Calculated properties

| compound | symmetry | system | measured | theory | remark | result |
|---|---|---|---|---|---|---|
| GdCuO2 | P63/mmc | -3% biaxial strain in the (0001) plane | - | DD-r2SCANH | - | calculated E_gap 4.23 eV |
| Au2ZnGeS4 | I-42m | - | - | r2SCAN50 | - | cell volume per atom 20.9 Å³/atom |
| cubic Al3BN4 | P-43m, #215 | under biaxial strain of +1% in the (110) plane, other dimensions fixed | - | MS0 | - | total energy per atom referenced to zero strain 2.948 meV/atom; half-trace of the in-plane stress tensor (compression negative) 5.782 GPa |
| orthorhombic CsPS3 | Immm, #71 | - | - | PBEsol+D3(BJ) | doubtful: it relaxed to a cell whose proportions differ from the given one's by over 8% | heat of formation -0.84 eV per atom |
| BaAuPb3 | I4mm | on the lattice of BaAuIn3 | - | r²SCAN | without LO-TO splitting | maximum zone-center phonon frequency (no LO-TO splitting) 155 cm⁻¹ |
| Pb4Se3S | Pm-3m | - | - | HSE | - | calculated E_gap 0.61 eV |
| Co4N | Pm-3m | -2% uniaxial strain along [111] | - | rSCAN | - | total magnetic moment per atom 1.34 μ_B/atom |
| tetragonal GeSi4C5 | I-4m2, #119 | - | - | mBEEF | - | heat of formation -0.21 eV per atom |
| tetragonal Na2LiAsSe4 | I-4, #82 | - | - | AM05 | doubtful | one-third of the trace of the high-frequency dielectric tensor 5.654; polarization-averaged long-wavelength refractive index 2.378 |
| SrCaSc4O8 | F-43m | +0.75% biaxial strain in the (110) plane | - | HSE | - | mass per unit volume 3.740 g/cm³; mean nearest-neighbour distance 2.152 Å; shortest bond length from Sr to its first coordination sphere 2.307 Å; longest center-to-vertex distance in the Sr coordination polyhedron 2.313 Å; perpendicular strain ε⊥ along the (110) normal -0.656 % |
| monoclinic Sb2S3 | P21/c, #14 | (010) biaxial strain, ε = -1.6% | - | r2SCAN+D3(BJ) | - | lowest optical phonon frequency at Γ (imaginary shown as negative) 28.01 cm⁻¹ |
| cubic PtGe | P213, #198 | - | PtGe (Pnma): formation enthalpy = -90.79 kJ/mol (direct synthesis calorimetry) | GGA-PBEsol | - | heat of formation -0.33 eV per atom |
| orthorhombic CaMgC3 | Pmn21, #31 | - | - | r2SCAN+D3(BJ)-ATM | - | electron effective mass m* 0.57 m_0 |
| monoclinic AuAlSeS | P2, #3 | - | - | LAK | doubtful: it includes the strain energy of another functional's geometry | heat of formation -0.70 eV per atom |
| tetragonal RhIn2 | I4/mcm, #140 | - | - | r²SCAN | doubtful | heat of formation -0.42 eV per atom |
| hexagonal CsLaTe2 | P63/mmc, #194 | - | - | GGA-PBEsol | - | cell volume per atom 41.6 Å³/atom |
| trigonal BaCaZn2Ag2 | P-3m1, #164 | - | - | HSE | - | lowest optical phonon frequency at Γ (imaginary shown as negative) 57.25 cm⁻¹ |
| cubic Cs2LiSb | F-43m, #216 | - | - | GGA-PBEsol | doubtful | static dielectric constant ε0 18.4 |
| wurtzite MgS | P63mc | - | MgS (Fm-3m): volume = 17.61 Å³/atom (diffraction) | PET-OMat-S (machine-learned potential) | - | cell volume per atom 23.1 Å³/atom |
| Ge2SnN4 | R3m | - | - | GGA-PBEsol | - | lowest optical phonon frequency at Γ (imaginary shown as negative) 122.8 cm⁻¹ |
| AgCu2Al4 | Cmmm | - | - | PET-OMat-S (machine-learned potential) | - | incompressibility 94 GPa |
| trigonal WHfVO6 | P312, #149 | - | - | LDA | not the ground state | D(E) averaged from about 0.2 eV below to about 0.2 eV above EF 0.459 states/eV per atom; degree of spin polarisation around EF 8.70 %; max. atomic spin moment ms 1.620 Bohr magnetons |
| InAl3P4 | P-4m2 | at 1 GPa | - | GW (G0W0@HSE06) | - | calculated E_gap 2.51 eV |
| tetragonal Ti4Zn | I4/mmm, #139 | - | - | GGA-PBEsol | - | D(E) averaged from about 0.2 eV below to about 0.2 eV above EF 1.200 states/eV per atom; G_Hill 42.84 GPa; Young's modulus (Voigt–Reuss–Hill average) 114.4 GPa; elastic stiffness c11 167.0 GPa; elastic stiffness c12 72.00 GPa; elastic stiffness c13 103.7 GPa |